DFT results

crystal & symmetry & system & theory & remark & result & lab value \\
\hline
Ti$_{2}$CuPd$_{5}$ & I4/mmm & - & HSE06 hybrid DFT & doubtful: the cell and its end members may not have kept one structure & ΔH$_{mix}$ relative to TiPd$_{3}$ (Pm$\bar{3}$m) and TiCu$_{3}$ (Pm$\bar{3}$m) -32.81 meV per atom & - \\
LaTi2Si4 & I4/mmm & - & SCAN & - & theoretical VBM–CBM gap 0.00 eV & - \\
Ca2SSe & R-3m & +0.75% biaxial strain in the (0001) plane & DFT (PBEsol) & - & average volume per atom 24.1 A^3/atom & - \\
ScPdAg$_{4}$ & F$\bar{4}$3m & - & optB86b-vdW & - & density of states within about 0.2 eV of the Fermi energy 0.700 states/eV per atom & - \\
MgZn$_{2}$O$_{3}$ & P$\bar{4}$m2 & - & BEEF-vdW & - & theoretical VBM–CBM gap 1.36 eV & MgZn2O3 (alloy, P63mc): band gap 3.99 eV (film, optical transmission) \\
Li$_{10}$N$_{3}$Br & P$\bar{6}$m2 & +2% biaxial strain in the (0001) plane, other dimensions held & HSE06 hybrid DFT & - & average nearest-neighbor distance 2.051 Å; minimum first-shell coordination distance d$_{min}$ of Br 2.917 Å; distance from Br to its farthest first-shell neighbor 2.917 Å & - \\
RbTlIn$_{2}$Cl$_{4}$ & P2/m & +3.6% biaxial strain in the (010) plane & OFR2 & - & average volume per atom 32.9 A^3/atom & - \\
BaVF$_{6}$ & R$\bar{3}$m & - & TASK & - & theoretical VBM–CBM gap 0.60 eV & - \\
TiCoCuSn & F$\bar{4}$3m & - & vdW-DF2 & - & minimum optical phonon frequency ω$_{min}$ at the Γ point (imaginary modes negative) 112.4 cm⁻¹ & - \\
CaCuP & P6$_{3}$/mmc & - & HSE06 hybrid DFT & - & minimum optical phonon frequency ω$_{min}$ at the Γ point (imaginary modes negative) 102.1 cm⁻¹ & - \\
Ta$_{3}$Hg & Pm$\bar{3}$n & - & SevenNet-l3i5 (machine-learned potential) & without LO-TO splitting & highest phonon wavenumber at q = 0 (without LO–TO splitting) 173 cm⁻¹ & - \\
SrPdZn$_{4}$ & P$\bar{6}$m2 & - & PET-OMat-S (machine-learned potential) & - & E$_{f}$ -0.39 eV/atom & - \\
SrCd$_{5}$Se$_{6}$ & C2/m & - & r2SCAN meta-GGA & - & average distance from Cd to its 6 nearest neighbors 2.869 Å & - \\
As$_{4}$O$_{5}$ & P2$_{1}$/m & - & MS0 & - & average electron effective mass 0.60 m_e & - \\
double perovskite Cs$_{2}$NaLuBr$_{6}$ & - & - & WC & - & average electron effective mass 0.30 m_e & - \\
AgMg3Zn2 & Amm2 & - & DFT (PBEsol) & - & average volume per atom 17.4 A^3/atom & - \\
BSi2As & I-42d & - & PET-OMAD-S (machine-learned potential) & - & E$_{f}$ -0.07 eV/atom & - \\
Ga$_{2}$AlB$_{3}$N$_{2}$Sb$_{4}$ & Cm & - & WC & - & density of states within about 0.4 eV of the Fermi energy 0.196 states/eV per atom & - \\
AgAu$_{3}$TeSe & Cm & - & r²SCAN+D3(BJ) & - & largest normal-mode wavenumber at the simulation cell's Brillouin-zone center 217.1 cm⁻¹; ΔH$_{mix}$ relative to Ag$_{4}$TeSe (P4mm) and Au$_{4}$TeSe (P4mm) -20.03 meV per atom & - \\
CrAu$_{3}$ & Pm$\bar{3}$m & - & OFR2 & not the ground state & magnetization M 0.00 Bohr magnetons per atom & - \\
Sr$_{2}$ZrMnO$_{6}$ & Fm$\bar{3}$m & - & vdW-DF & not the ground state & magnetization M 0.30 Bohr magnetons per atom & - \\
LaMoN$_{3}$ & Pmc2$_{1}$ & - & HSE06 hybrid DFT & - & average volume per atom 13.7 A^3/atom & - \\
A15 Ta$_{3}$Au & Pm$\bar{3}$n & - & DFT-LDA & - & density of states within about 0.2 eV of the Fermi energy 1.428 states/eV per atom & - \\
NaMoCl$_{6}$ & R$\bar{3}$ & +1% uniaxial strain along [0001] & DFT-LDA & - & average volume per atom 22.3 A^3/atom & - \\
ordered Sc$_{2}$P$_{0.5}$As$_{0.5}$Bi & P2/m & +1.8% shear strain between [010] and [001] & HSE06 hybrid DFT & - & theoretical VBM–CBM gap 0.00 eV & - \\
ScHf$_{2}$B$_{6}$ & P6/mmm & - & DFT (PBEsol) & - & average volume per atom 9.7 A^3/atom & - \\
Ti2SnN & P63/mmc & - & PBEsol+DMFT & - & largest long-lived d-shell local moment in the paramagnetic state 0.154 Bohr magnetons; largest equal-time local magnetic moment of any d shell 1.573 Bohr magnetons; quasiparticle mass enhancement 1.213 & - \\
Mg$_{2}$SnO$_{4}$ & Cmc2$_{1}$ & at 5 GPa & RS-DDH & - & theoretical min. direct gap 5.737 eV & - \\
RbSbTe$_{2}$ & R3m & on the lattice of KSbTe2 & HSE03 & - & theoretical VBM–CBM gap 0.92 eV & - \\
ZnCuAl & Ama2 & on the lattice of AuCuAl & r²SCAN+SOC & - & density of states within about 0.2 eV of the Fermi energy 0.183 states/eV per atom & - \\
Al$_{2}$C & P$\bar{3}$m1 & - & HSE06 hybrid DFT & - & theoretical VBM–CBM gap 0.00 eV & - \\
HfZrGe2O8 & I-4 & - & DFT (PBEsol) & - & c$_{33}$ 330.4 GPa; c$_{44}$ 76.23 GPa; Poisson's ratio (Hill) 0.319; polycrystalline longitudinal elastic wave velocity v$_{l}$ 6.962 km s⁻¹; speed of sound (shear waves, polycrystal) 3.590 km s⁻¹; θ$_{D}$ from the mean sound velocity 549.3 K & - \\